Computed values

| Crystal | Symmetry | System | Method | Remark | Result | lab value |
|---|---|---|---|---|---|---|
| WC-type NbN | P-6m2 | - | PET-OMat-S (machine-learned potential) | without LO-TO splitting | highest zone-center phonon frequency 531 cm⁻¹ | - |
| Al8Te2Se3S3 | Cm | -1.5% biaxial strain in the (100) plane | rev-vdW-DF2 | - | mean electron effective mass 0.46 electron masses | - |
| GeSnO4 | P63mc | on the lattice of GeTiO4 | PBEsol | - | mean electron effective mass 0.36 electron masses | - |
| BaFe₂HfO₆ | P4/mmm | - | SCAN | - | density of states within about 0.2 eV of the Fermi level 0.438 states/eV per atom; spin polarisation near the Fermi level -61.97 % | - |
| Pb₄SnSe₅ | I4/mmm | +0.8% isotropic strain within the (001) plane | SevenNet-0 (machine-learned potential) | - | energy relative to the unstrained cell 1.237 meV/atom; mean in-plane stress, positive in tension 0.811 GPa | - |
| Li2ScFeF7 | Imma | - | PBE+U | - | largest spin moment on one atom 3.780 μB | - |
| MnPS3 | C2/m | -1% biaxial strain in the (001) plane | r²SCAN | - | net magnetic moment 0.00 μB per atom | - |
| Co3Ni3Cu2 | Pmm2 | +2% biaxial strain in the (100) plane | PBEsol | - | longest distance from Cu to its first shell of neighbours 2.561 Å; strain normal to the (100) plane -1.200 % | - |
| ordered PbZr₀.₅Ti₀.₅O₃ | Cm | - | PBE | - | volume 14.2 Å³ per atom | - |
| Mg₂WB₆ | P6/mmm | +1% isotropic strain within the (0001) plane | PBEsol | - | lattice constant a 3.042 Å; lattice constant c 10.46 Å; density 5.892 g/cm³; mean distance to the nearest neighbour 1.984 Å; shortest distance from Mg to its first shell of neighbours 2.447 Å; longest distance from Mg to its first shell of neighbours 2.557 Å | - |
| WRhCd₂ | Fm-3m | - | r²SCAN | - | density of states within about 0.2 eV of the Fermi level 1.985 states/eV per atom; mean Fermi velocity 1.497 10⁵ m/s | - |
| Mo₃CrN₄ | C2/m | +1% uniaxial strain parallel to [0001] | PBEsol | - | lattice constant a 4.846 Å; lattice constant b 2.793 Å; lattice constant c 11.10 Å; density 8.748 g/cm³; mean distance to the nearest neighbour 2.113 Å; shortest distance from Mo to its first shell of neighbours 2.158 Å | - |
| PdAuSn₈ | C222 | -0.75% isotropic strain within the (001) plane | r²SCAN | - | lattice constant a 6.451 Å; lattice constant b 11.60 Å; lattice constant c 6.571 Å; density 8.463 g/cm³; mean distance to the nearest neighbour 2.811 Å; shortest distance from Pd to its first shell of neighbours 2.796 Å | - |
| RuSi₂ | Fm-3m | with the lattice vectors of CoSi₂ | SevenNet-l3i5 (machine-learned potential) | - | elastic constant C11 156.4 GPa; elastic constant C12 218.8 GPa; elastic constant C44 -80.50 GPa | - |
| HfZr2TaO8 | C222 | - | PBEsol | doubtful | density of states within about 0.4 eV of the Fermi level 0.297 states/eV per atom | - |
| CdZn₂O₃ | P6₃mc | - | HSE06@PBE | - | theoretical band gap 1.65 eV | - |
| YCu | Pm-3m | - | WC | - | theoretical band gap 0.00 eV | band gap = 0 eV (B2 (CsCl type), a metal, no gap) |
| monoclinic HfO₂ | - | - | PET-OMat-S (machine-learned potential) | - | bulk modulus 208 GPa | bulk modulus = 195 GPa (X-ray diffraction under pressure) |
| PtPdNi2Si2Ge2 | Pm | - | PBEsol | - | formation energy -0.52 eV per atom | - |
| HfSi2O6 | C2 | - | r²SCAN | - | theoretical band gap 5.72 eV | - |
| HfZr2SnO8 | Amm2 | - | PBEsol | - | formation energy -3.04 eV per atom | - |
| TaInPCl | - | sheet, -1.5% biaxial strain in its plane | PBE | - | lowest optical phonon at the zone centre (negative if imaginary) 16.79 cm⁻¹ | - |
| TiCuAl₂ | Imm2 | - | PBE | - | volume 15.1 Å³ per atom | - |
| TiSiO₄ | P2 | +0.8% uniaxial strain parallel to [010] | revPBE | - | theoretical band gap 4.05 eV | - |